DFT results

compound & symmetry & case & theory & remark & result & expt. \\
\hline
Mg3WN3 & Cmcm & - & DFT-PBEsol & - & bulk modulus B0 142 GPa & - \\
MgAg2SnS4 & P-42m & - & PET-OMAD-S (machine-learned potential) & without LO-TO splitting & highest-frequency Γ mode without LO–TO splitting 339 1/cm & - \\
AuIn & P2_1/m & - & DFT-PBEsol & - & density ρ 12.64 g/cm3; average distance from each atom to its closest neighbor 2.791 Å; unit-cell parameter a 3.619 Å; b-axis lattice constant 4.273 Å; unit-cell edge length c 5.582 Å; cell angle beta (conventional cell) 108.3 degrees & - \\
BaCaGeBi & Pmmm & - & r²SCAN+SOC & - & DOS near EF (about ±0.2 eV) 0.494 states/eV per atom; mean carrier speed at the Fermi energy 7.015 10⁵ m/s & - \\
Fe7Al2 & P-3m1 & +3.6% biaxial strain in the (0001) plane & EAM (force field) & - & strain energy 28.48 meV per atom; average in-plane normal stress (+ tensile, − compressive) 9.521 GPa & - \\
Sn3SeS5 & P3m1 & under biaxial strain of +0.75% in the (0001) plane & HSE06+D3(BJ) & - & calculated E_gap 1.69 eV & - \\
LaIrCu & Imma & - & MACE-MPA-0 (machine-learned potential) & - & arithmetic mean of the Voigt and Reuss shear moduli 27.28 GPa; isotropic Young's modulus in the Voigt–Reuss–Hill (VRH) scheme 75.73 GPa; ν_VRH 0.388; longitudinal wave velocity of the polycrystalline aggregate 3.574 km s⁻¹; isotropic aggregate VS 1.528 km s⁻¹; Debye temperature from elastic wave velocities 193.7 K & - \\
InBi & P4/nmm & - & HSEsol & - & lowest ω_opt(Γ) (< 0 if imaginary) 42.71 1/cm & - \\
Cd3Zn2Se2Te3 & Imm2 & under biaxial strain of -1% in the (010) plane & PET-OMat-S (machine-learned potential) & - & average volume per atom 30.5 A^3/atom & - \\
corundum-type In2S3 & - & - & DFT-PBEsol & without LO-TO splitting & highest-frequency Γ mode without LO–TO splitting 334 1/cm & In2S3 (tetragonal defect spinel, I41/amd): highest zone-centre phonon 367 cm⁻¹ (Raman scattering) \\
TlRbSe & F-43m & - & rSCAN & - & effective mass of electrons 0.60 m_e & - \\
Ag5Al & P4/mmm & at 1.5 GPa & DFT-PBEsol & - & DOS near EF (about ±0.2 eV) 0.284 states/eV per atom & - \\
NbCo2Zn & Fm-3m & -1.2% biaxial strain in the (001) plane & DFT-HSE06 & doubtful & strain energy 2.695 meV per atom; average in-plane normal stress (+ tensile, − compressive) -2.494 GPa & - \\
Ti3Co2Ir3 & P-62m & uniaxial strain ε = -3.6% along [0001] & CHGNet 0.3.0 (machine-learned potential) & without LO-TO splitting & highest-frequency Γ mode without LO–TO splitting 254 1/cm & - \\
Ir4Ni2AlIn5 & I4/mmm & - & DFT-r2SCAN & - & density ρ 13.11 g/cm3; average distance from each atom to its closest neighbor 2.699 Å; unit-cell parameter a 4.336 Å; unit-cell edge length c 20.04 Å; mean bond length between the Ir site and its 14 nearest neighbours 2.922 Å & - \\
Cd4Zn3Te7 & R3m & - & PET-OMat-S (machine-learned potential) & - & average volume per atom 33.4 A^3/atom & - \\
ordered WGe0.5Si0.5 & Fm-3m & - & DFT (LDA) & - & average volume per atom 14.2 A^3/atom & - \\
MgZrIn6 & P4/mmm & - & PET-MAD-S 1.6 (machine-learned potential) & - & average volume per atom 22.9 A^3/atom & - \\
Ca4ClF7 & Pm & - & DFT-PBEsol & - & highest zone-center phonon frequency of the computed cell 414.8 1/cm & - \\
ZrAlN2 & I4_1/amd & - & DFT-HSE06 & - & average volume per atom 10.4 A^3/atom & - \\
Ga2Al2N3As & Cm & - & BLYP & - & DOS near EF (about ±0.2 eV) 0.079 states/eV per atom & - \\
A15 Nb3Pt & Pm-3n & - & DFT-PBEsol & - & average volume per atom 16.9 A^3/atom & volume 17.16 Å³/atom (diffraction) \\
CaTiF6 & Fm-3m & uniaxial strain ε = +2% along [110] & SevenNet-l3i5 (machine-learned potential) & - & strain energy 0.798 meV per atom; σ (uniaxial, tension positive) 0.722 GPa & - \\
K2CN2 & C2/m & - & DFT-r2SCAN & without LO-TO splitting & highest-frequency Γ mode without LO–TO splitting 2039 1/cm & - \\